## GeCrTe3, free-standing 2D crystal
DFT-LDA results
E_vac − E_VBM: 5.1 eV

## rhombohedral ordered Ge0.75Si0.25 (space group No. 160), +1.2% shear strain between [0001] and [11-20]
DFT (PBEsol) results
remark: without LO-TO splitting
highest optical phonon frequency at Γ: 396 cm^-1

## orthorhombic HfWO5 (space group No. 31), +1% biaxial strain in the (010) plane
PBE0@PBE results
calculated energy gap: 2.9 eV

## rhombohedral CdInAlO4 (space group No. 160), +2% uniaxial strain along [0001], other dimensions held
DFT (PBE) results
strain energy: 3.815 meV atom⁻¹
σ (uniaxial, tension positive): 5.068 GPa

## trigonal Hf2ZrSe6 (space group No. 162)
PET-MAD-S 1.6+D3(BJ) (machine-learned potential) results
remark: without LO-TO splitting
highest optical phonon frequency at Γ: 234 cm^-1

## cubic NiHg4 (space group No. 229), at 6 GPa
r2SCAN meta-GGA results
remark: without LO-TO splitting
highest optical phonon frequency at Γ: 246 cm^-1

## monoclinic Si8C5Ge3 (space group No. 6), at 5 GPa
r2SCAN meta-GGA results
calculated energy gap: 0.0 eV

## tetragonal YInN2 (space group No. 123)
DFT (PBE) results
remark: without LO-TO splitting
highest optical phonon frequency at Γ: 445 cm^-1

## AlBSb2, free-standing 2D crystal
DFT-LDA results
calculated smallest valence-to-conduction band gap at the same k-point: 1.023 eV

## monoclinic ordered Mg0.25Zn0.75S (space group No. 6), -2.4% uniaxial strain along [010]
HSE06@PBE results
calculated smallest valence-to-conduction band gap at the same k-point: 3.521 eV
measured: Mg0.25Zn0.75S (alloy, P63mc): band gap = 3.95 eV (film, 300 K, optical transmission)

## rhombohedral ZrSi5N8 (space group No. 166)
DFT-LDA results
remark: doubtful: it includes the strain energy of another functional's geometry
E_f: -1.2 eV/atom

## AuTaN2 (space group R-3m)
PET-OMat-S (machine-learned potential) results
volume: 14 Å^3/atom

## monoclinic MgHfSi2O7 (space group No. 5)
DFT (PBE) results
E_f: -3.0 eV/atom

## Sb2Te3, free-standing 2D crystal, +1.6% uniaxial strain along a shortest lattice vector, other dimensions held
DFT (PBE) results
E_vac − E_VBM: 5.1 eV

## Sr2SnPbO6 (space group P4/mmm)
SevenNet-l3i5 (machine-learned potential) results
elastic tensor component C44: 29.50 GPa

## TiTaNbAl9 (space group Fmm2)
SevenNet-0 (machine-learned potential) results
volume: 16 Å^3/atom

## orthorhombic W3SnS8 (space group No. 44)
rev-vdW-DF2 results
density of states within about 0.4 eV of the Fermi energy: 0.195 states/eV per atom

## orthorhombic perovskite BaTiO3
rigid-ion Morse (force field) results
remark: doubtful
volume: 13 Å^3/atom
measured: volume = 12.85 Å³/atom (diffraction)

## orthorhombic CdHgPBr (space group No. 25), at 4 GPa
vdW-DF-cx results
m_h* (harmonic average over directions): 0.673 m₀

## HfSiO4 (space group F-43m)
DFT (PBE) results
E_f: -3.1 eV/atom
measured: HfSiO4 (I41/amd): formation enthalpy = -2050 kJ/mol (powder, 298 K, drop solution calorimetry)

## trigonal InGaAlAs3 (space group No. 156)
DFT (PBEsol) results
density ρ: 4.921 g/cm³
average nearest-neighbor distance ⟨d_NN⟩: 2.478 angstrom
unit-cell edge length a: 4.110 angstrom
lattice constant c: 10.06 angstrom
average As-site bond length (4 nearest neighbors): 2.518 angstrom

## TiP2S6 (space group Fdd2)
PET-MAD-S 1.6 (machine-learned potential) results
E_f: -0.7 eV/atom

## SnS2 (space group P42/mnm)
MACE-MPA-0 (machine-learned potential) results
remark: doubtful: it includes the strain energy of another functional's geometry
E_f: -0.2 eV/atom
measured: SnS2 (P-3m1): formation enthalpy = -36.7 kcal/mol (298 K)

## PtSe2, free-standing 2D crystal, -1% biaxial strain in its plane
RPBE results
strain energy: 2.465 meV atom⁻¹
mean normal membrane stress (tension positive): -0.922 N/m

## hcp Mg (space group No. 194), at 0.5 GPa
r2SCAN meta-GGA results
volume: 22 Å^3/atom
measured: Mg (P63/mmc) at ambient pressure: volume = 23.79 Å³/atom (diffraction)

## monoclinic TiPtIr2Si4 (space group No. 6), -1.5% uniaxial strain along [001]
DFT (PBEsol) results
volume: 15 Å^3/atom

## MoS2, sheet
r2SCAN meta-GGA results
conduction band minimum below the vacuum level: 4.4 eV

## tetragonal AgLiSe (space group No. 123)
PET-OMAD-S (machine-learned potential) results
E_f: -0.4 eV/atom

## cubic WFe2Al (space group No. 225)
AM05 results
remark: not the ground state
net magnetization: 0.2 Bohr magnetons per atom

## rhombohedral InAlO3 (space group No. 160), +0.8% uniaxial strain along [0001]
SevenNet-l3i5+D3(BJ) (machine-learned potential) results
volume: 11 Å^3/atom

## trigonal Ge2InScTe5 (space group No. 156)
rev-vdW-DF2 results
volume: 29 Å^3/atom

## BaHBr (space group P4/nmm), on the lattice of BaFBr
vdW-DF-cx results
calculated smallest valence-to-conduction band gap at the same k-point: 3.298 eV